1. Cu1 Fe1 O1 Te1 (P3m1): revPBE (remark: not the ground state; doubtful: it includes the strain energy of another functional's geometry) formation enthalpy -0.25 eV atom⁻¹
2. Al6 Co2 Ni1 Ru3 (Cmmm): PET-OMat-S (machine-learned potential) formation enthalpy -0.63 eV atom⁻¹
3. N5 Sc4 Y1 (R-3m): optB86b-vdW (remark: doubtful: it includes the strain energy of another functional's geometry) formation enthalpy -2.09 eV atom⁻¹
4. Cu2 Ge1 O4 Sn1 (P4mm): rev-vdW-DF2 formation enthalpy -0.94 eV atom⁻¹
5. Ge2 Ta1 Ti1 (R-3m): MACE-MPA-0 (machine-learned potential) formation enthalpy -0.25 eV atom⁻¹
6. Gd4NSe3Cl3 (P63mc): PBE+U formation enthalpy -2.31 eV atom⁻¹
7. As2 Pb4 S5 Te2 (R-3m): DFT-LDA formation enthalpy -0.51 eV atom⁻¹
8. Mo1 Se1 Te1 (R3m): SevenNet-0+D3(BJ) (machine-learned potential) formation enthalpy -0.51 eV atom⁻¹
9. antiperovskite MgCo3C (Pm-3m): PW91 (remark: doubtful: it includes the strain energy of another functional's geometry) formation enthalpy -0.06 eV atom⁻¹
10. α-quartz germanium dioxide (P3221): WC formation enthalpy -1.51 eV atom⁻¹ [measured: formation enthalpy = -550 kJ/mol (298 K, thermochemical tables)]
11. Pb1 Sb1 Zn2 (Pm): GGA-PBE formation enthalpy 0.11 eV atom⁻¹
12. Co1 Hf4 Ir3 Sb4 (P-43m): DFT-LDA formation enthalpy -0.89 eV atom⁻¹